| Compound | Symmetry | System | Theory | Remark | Result | observed |
|---|---|---|---|---|---|---|
| GaAlNP | No. 156 | at a pressure of 3 GPa | r²SCAN | - | lowest Γ-point phonon frequency excluding acoustic modes (imaginary reported as negative) 121.2 cm⁻¹ | - |
| Cu$_2$Ga$_2$STe$_3$ | No. 5 | applied [100]–[010] shear of +3.6% | r²SCAN+SOC | - | total energy per atom referenced to zero strain 4.221 meV atom⁻¹; shearing stress 1.507 GPa | - |
| Ac3O4Br | P4/mmm | - | r²SCAN | - | lowest Γ-point phonon frequency excluding acoustic modes (imaginary reported as negative) 35.02 cm⁻¹; average high-frequency dielectric constant 3.918; isotropically averaged refractive index n(λ → ∞) 1.979; birefringence n$_∥$ − n$_⊥$ relative to the optic axis -0.102 | - |
| D022 NbAl3 | I4/mmm | - | PBEsol+DMFT | - | highest long-lived on-site d-electron moment in the paramagnetic (PM) phase 0.082 μ_B; largest instantaneous d-shell magnetic moment 1.700 μ_B; m*/m$_{band}$ 1.084 | - |
| CaBe$_2$As$_2$ | No. 164 | - | r²SCAN | - | length of lattice vector a 3.879 Å; unit cell dimension c 6.799 Å; density ρ 3.898 g/cm³; nearest-neighbor distance averaged over all atoms 2.452 Å | a = 3.876 Å (Guinier powder X-ray diffraction) |
| Mg$_2$AlNO$_2$ | No. 36 | - | MS1 | - | conduction-band effective mass 0.32 m_e | - |
| Zn$_3$GeAl | No. 186 | - | r²SCAN | doubtful: the k-mesh, or the interpolation on it, may be too coarse | mean density of states in a window of roughly ±0.2 eV centred on E$_F$ 0.270 states/eV per atom | - |
| Ba2CuAu | P63/mmc | -0.75% uniaxial strain along [1-100] | GGA-PBEsol | - | lowest Γ-point phonon frequency excluding acoustic modes (imaginary reported as negative) 11.95 cm⁻¹ | - |
| InGa$_3$P$_3$As | No. 156 | - | PET-MAD-S 1.6 (machine-learned potential) | - | average volume per atom 22.2 A^3/atom | - |
| KNa2Au3C6 | C2/m | - | r²SCAN | - | average distance from Na to its 8 nearest neighbors 2.815 Å; average distance from K to its 8 nearest neighbors 2.927 Å | - |
| CuGa$_3$As$_2$Se$_2$ | No. 115 | at a pressure of 4.5 GPa | OFR2 | - | average volume per atom 20.8 A^3/atom | - |
| ZrO2 | Pca21 | - | PET-OMat-S (machine-learned potential) | - | ΔE (vs. P21/c phase) 24.18 meV atom⁻¹ | - |
| Pt$_2$Ge$_2$TeS | No. 4 | at a pressure of 10 GPa | AM05 | - | average volume per atom 17.7 A^3/atom | - |
| Mg$_2$Pb$_3$S$_5$ | No. 166 | - | HSE | - | average volume per atom 22.9 A^3/atom | - |
| Sc$_3$Li$_2$Zn | No. 123 | - | LDA | - | average volume per atom 18.8 A^3/atom | - |
| LiSr$_2$BiO | No. 123 | - | SG4 | - | arithmetic mean of the Voigt and Reuss shear moduli 36.92 GPa; aggregate Young's modulus Y (VRH) 88.06 GPa; single-crystal elastic constant C11 101.0 GPa; single-crystal elastic constant C12 21.02 GPa; single-crystal elastic constant C13 29.48 GPa; single-crystal elastic constant C33 70.81 GPa | - |